Computed values

According to DFT-PBEsol, Ba2SrRuS6 in I4/m (at 4.5 GPa) has a net spin moment of 0.00 Bohr magnetons per atom.
At the rev-vdW-DF2 level, rhombohedral chromium(III) chloride shows a net spin moment of 0.75 Bohr magnetons per atom. As measured, CrCl3 (R-3) has a saturation moment per atom of 0.75 μB (rhombohedral low-temperature phase, in a saturating field, 2 K, magnetization).
According to mBEEF, Ba2SrRuO6 in I4/m has a net spin moment of 0.20 Bohr magnetons per atom.
According to rev-vdW-DF2, VPtSe3Te in Cm (+3% biaxial strain in the (100) plane, other dimensions held) has a net spin moment of 0.16 Bohr magnetons per atom.
According to hybrid DFT (HSE06), vanadium(III) fluoride in Pm-3m (spins up-down-up-down) has a net spin moment of 0.00 Bohr magnetons per atom.
At the DFT (r2SCAN) level, K2NiPbO4 in P2/m (spins alternating (001) planes) shows a net spin moment of 0.00 Bohr magnetons per atom.
At the DFT-PBEsol level, AgNi2VS4 in P-42m shows a net spin moment of 0.20 Bohr magnetons per atom.
At the hybrid DFT (HSE06) level, Fe3Co2Ni7 in C2 (+2% biaxial strain in the (001) plane, other dimensions held) shows a net spin moment of 1.56 Bohr magnetons per atom.